Simulation summary

* InGa4As2Sb3 in Imm2, +1% biaxial strain in the (001) plane: MACE-MPA-0+D3(BJ) (machine-learned potential) (remark: without LO-TO splitting) highest phonon wavenumber at q = 0 (without LO–TO splitting) 236 cm-1
* ordered Ga₀.₅Al₀.₅P₀.₂₅As₀.₇₅ in R3m: r²SCAN (remark: without LO-TO splitting) highest phonon wavenumber at q = 0 (without LO–TO splitting) 386 cm-1
* cubic antiperovskite Ca₃AuN: PET-MAD-S 1.6 (machine-learned potential) (remark: without LO-TO splitting) highest phonon wavenumber at q = 0 (without LO–TO splitting) 340 cm-1
* LaPdCuZn intermetallic in R3m: HISS (remark: without LO-TO splitting) highest phonon wavenumber at q = 0 (without LO–TO splitting) 187 cm-1
* VRuAgZn intermetallic in F4̄3m: MACE-MPA-0 (machine-learned potential) (remark: without LO-TO splitting) highest phonon wavenumber at q = 0 (without LO–TO splitting) 179 cm-1
* calcium zinc tungsten oxide Ca₂ZnWO₆ in I4/m: PBEsol (remark: without LO-TO splitting) highest phonon wavenumber at q = 0 (without LO–TO splitting) 843 cm-1
* zinc bismuth iodide ZnBiI in Cmcm: SevenNet-l3i5+D3(BJ) (machine-learned potential) (remark: doubtful: it relaxed to a cell whose proportions differ from the given one's by over 8%; without LO-TO splitting) highest phonon wavenumber at q = 0 (without LO–TO splitting) 170 cm-1
* Sn₄AsSbBr₂ in P2/m, in the Pb₄AsSbBr₂ lattice: PET-OMat-S (machine-learned potential) (remark: without LO-TO splitting) highest phonon wavenumber at q = 0 (without LO–TO splitting) 124 cm-1
* copper aluminum oxide CuAlO₂ in Pna2₁: HSE06 (remark: without LO-TO splitting) highest phonon wavenumber at q = 0 (without LO–TO splitting) 835 cm-1 [measured: CuAlO2 (rhombohedral delafossite, R-3m): highest zone-centre phonon = 767.2 cm⁻¹ (Raman spectroscopy)]
* GeSiC2 in R3m, at 10 GPa: r²SCAN (remark: without LO-TO splitting) highest phonon wavenumber at q = 0 (without LO–TO splitting) 955 cm-1
* scandium cobalt carbide ScCoC₂ in Amm2: LDA (remark: without LO-TO splitting) highest phonon wavenumber at q = 0 (without LO–TO splitting) 1387 cm-1
* Au₂N₂C₂SO in Pm, in the Ag₂N₂C₂SO lattice: r2SCAN+D3(BJ) (remark: without LO-TO splitting) highest phonon wavenumber at q = 0 (without LO–TO splitting) 2239 cm-1